Computed values

formula; symmetry; case; theory; remark; result; experiment
bcc Fe; -; -; PBE; -; volume per atom 11.4 Å³ per atom; volume = 11.64 Å³/atom (10 K, diffraction)
ordered Sn₀.₅Si₀.₅O₂; P2₁; external pressure of 5 GPa; PBEsol; -; volume per atom 11.7 Å³ per atom; -
TbMn₄Ni; P6̄2m; -; PBE; -; ΔHf 0.21 eV atom⁻¹; -
cubic perovskite CsPbBr₃; -; -; PBEsol; -; calculated minimum vertical band gap 1.357 eV; -
Sc₄Al₃N₇; R3̄m; ε_biax = -1.5% in the (0001) plane; r2SCAN; -; "a-axis lattice constant 3.016 angstrom; lattice parameter c 52.42 angstrom; calculated density 4.328 g cm⁻³; mean NN distance 2.118 angstrom; distance from aluminum to the closest atom in its first coordination shell 2.074 angstrom; d_max from Al to its first coordination shell 2.075 angstrom"; -
antifluorite Li₂O; -; +3.6% biaxial strain in (110), no Poisson relaxation; PBEsol; -; "strain energy 11.12 meV atom⁻¹; average in-plane stress (tensile positive) 6.473 GPa"; -
ordered Mg₀.₅Zn₀.₅O; P3m1; -2.25% biaxial strain in (0001), no Poisson relaxation; PET-OMAD-S (machine-learned potential); -; "strain energy 11.89 meV atom⁻¹; average in-plane stress (tensile positive) -7.522 GPa"; -
LaVZn₂; P4/mmm; same cell size and shape as LaMnZn₂; PBE; -; net spin moment 0.45 μB/atom; -
PtNi₃Si₄; Pmc2₁; ε_biax = +3% in the (001) plane; revTPSS; -; density of states within about 0.4 eV of the Fermi energy 0.342 states/eV per atom; -
InSbSTe₂; R3m; -; LDA; doubtful: the cell is unstable against strain in DFT; compression modulus 49 GPa; -
YNbO₄; P4̄m2; external pressure of 8 GPa; PBE; -; "a-axis lattice constant 3.553 angstrom; lattice parameter c 5.325 angstrom; calculated density 6.072 g cm⁻³; mean NN distance 2.091 angstrom; distance from oxygen to the closest atom in its first coordination shell 2.018 angstrom; d_max from O to its first coordination shell 2.556 angstrom"; YNbO4 (C2/c) at ambient pressure: density = 5.52 g/cm³
ordered W₀.₅Mo₀.₅O₃; P4/nmm; ε_biax = -3% in the (001) plane; PBEsol; -; (001) out-of-plane strain 4.199 %; -
BaFe₂P₂I₂; Immm; -; PBEsol; doubtful: the cells may differ in a second way, such as a distortion that only some of them made, so their differences needn't come from the stated change; "calculated density 5.123 g cm⁻³; mean NN distance 2.400 angstrom; a-axis lattice constant 5.091 angstrom; b lattice parameter 7.140 angstrom; lattice parameter c 10.07 angstrom; mean distance between the iodine site and the 2 closest atoms 2.602 angstrom"; -
ZrTi₂Nb₂N₅; R3m; shear strain of +1.5% between the [0001] and [11̄00] directions; PBEsol; -; calculated electronic band gap 0.00 eV; -
RhCuCd₄; I422; -; r2SCAN; doubtful: the k-mesh, or the interpolation on it, may be too coarse; density of states within about 0.2 eV of the Fermi energy 0.210 states/eV per atom; -
θ-CuGa2; P4/mmm; -0.75% biaxial strain in the (001) plane; PBEsol; -; (001) out-of-plane strain 0.471 %; -